DFT results

Crystal  Space group  Case  Theory  Atomic volume [Å³/atom]  experimental value
Pd3Ag  Pm-3m  -  DFT (PBEsol)  15.0  -
Al5N3O3  Pmm2  -  r2SCAN meta-GGA  11.3  -
GdIr2Si2  I4/mmm  +2% biaxial strain in the (001) plane  HSEsol  16.6  -
Mg6SeTe5  R3  +1% biaxial strain in the (10-10) plane  BEEF-vdW  33.8  -
LiNbO3-type magnesium titanium trioxide  -  +2% uniaxial strain along [11-20]  DFT (PBEsol)  10.2  unstrained MgTiO3 (R-3): volume 10.25 Å³/atom (diffraction)
TiAl  P21/m  -  MS-B86bl  16.3  -
tetragonal VHfCN  I4<sub>1</sub>md  -  mBEEF  10.4  -
ZnHfPtPd  F-43m  -  r²SCAN+D3(BJ)-ATM  16.0  -
hexagonal TiVInC  P-6m2  -  DFT (PBEsol)  13.8  -
A15 trichromium silicide  -  -3% biaxial strain in the (111) plane  BLYP  11.6  unstrained Cr3Si (Pm-3n): volume 11.81 Å³/atom (diffraction)
monoclinic TiGeO<sub>4</sub>  C2/m  -  DFT (PBEsol)  10.9  -
orthorhombic Ta<sub>2</sub>V<sub>3</sub>  Fmmm  -  HSE06 hybrid DFT  15.2  -